Computed values

According to DFT-HSE06, the Sr_Ca defect in CaYCuSTe2 [Cmcm] (substituted fraction x = 1/6) (remark: doubtful: it includes the strain energy of another functional's geometry) has a ΔE_sub of -0.40 eV.

At the DFT-HSE06 level, the Se_As defect in Ga6N2P3As [P3m1] (substituted fraction x = 1/4) (remark: doubtful) shows a total spin moment per cell of 0.000 μ_B and a largest atomic spin magnetic moment of 0.000 μ_B.

According to DFT-r2SCAN, BeAg2SnTe3S [P1] has an atomic volume of 27.8 Å³/atom.

At the r2SCAN+SOC level, the (010) surface of Y2ScN3 [Immm] (thickness t = 4.8 Å) shows an IP of 3.05 eV.

At the DFT-r2SCAN level, the (101) surface of Mg4YPt5 [P4/mmm] (9.8 Å film) shows a work function of 3.83 eV.

At the DFT-PBEsol level, Mg4Sc5Al [P4/mmm] shows a density of states within about 0.2 eV of the Fermi energy of 1.010 states/eV per atom, a shear modulus (VRH average) of 31.63 GPa, an isotropic Young's modulus in the Voigt–Reuss–Hill (VRH) scheme of 79.89 GPa, a C11 of 73.75 GPa, a C12 of 46.22 GPa and a C13 of 49.48 GPa.

At the DFT-HSE06 level, LiSc2NbO6 [R3] shows a calculated max. energy gap near EF of 5.532 eV and a calculated HOMO-LUMO gap of 5.532 eV.

According to DFT-r2SCAN, the V_B⁰ defect in In2AlBSb4 [P1] (supercell of 32 atoms) has a density of states within about 0.4 eV of the Fermi energy of 0.154 states/eV per atom.

According to HSE06+D3, a sheet of WSSe [Pnnm] (2 layers) has a calculated energy gap of 2.06 eV. In experiments on WSSe (P3m1), the optical gap is 1.89 eV (film, 1 layer, 4 K, reflectance contrast and photoluminescence).

At the DFT-r2SCAN level, the Hg_Ga defect in MnGaGe [P4/nmm] (substituted fraction x = 1/8) shows a density of states within about 0.4 eV of the Fermi energy of 0.416 states/eV per atom, a degree of spin polarisation around EF of -24.57 %, a total spin moment per cell of 27.12 μ_B and a largest atomic spin magnetic moment of 3.607 μ_B.

According to vdW-DF2, the (010) surface of Sc3TaNb2C6 [C2/m] (thickness t = 4.8 Å) has a work function of 4.28 eV.

According to PET-OMat-S (machine-learned potential), CrPd4 [I4/m] (remark: not the ground state) has an incompressibility of 131 GPa.